Calculated properties

| Crystal | Space group | System | Theory | Remark | Result | expt. |
|---|---|---|---|---|---|---|
| InWO$_{3}$ | Pm$\bar{3}$m | +1.5% strain along the [001] axis, no transverse cell relaxation | LAK | doubtful | electronic DOS in a window of about ±0.2 eV centered on the Fermi energy 0.238 states/eV per atom | - |
| In$_{2}$B$_{2}$AlP$_{5}$ | Cm | - | DFT (PBEsol) | - | average B-site bond length (4 nearest neighbors) 2.042 Å | - |
| Si$_{2}$CN$_{4}$ | Aea2 | +2.4% (001) biaxial strain | WC | - | theoretical bandgap 4.14 eV | - |
| KNaMg$_{2}$As$_{2}$ | P4mm | -1.5% (100) biaxial strain | PET-OMAD-S (machine-learned potential) | - | atomic volume 24.2 A^3/atom | - |
| HfWC$_{2}$ | P4/mmm | - | DFT (PBE) | - | bulk modulus B$_{0}$ 301 GPa | - |
| BiSbTe3 | R3m | - | r2SCAN+rVV10 | - | ΔE$_{f}$ -0.20 eV atom⁻¹ | - |
| WSiC$_{2}$ | P3m1 | - | DFT (PBE) | doubtful: it includes the strain energy of another functional's geometry | ΔE$_{f}$ 0.19 eV atom⁻¹ | - |
| SC16 GaAs | Pa-3 | +3% biaxial strain in the (111) plane | MACE-MPA-0+D3(BJ) (machine-learned potential) | - | atomic volume 21.9 A^3/atom | unstrained GaAs (F-43m): volume 22.59 Å³/atom (diffraction) |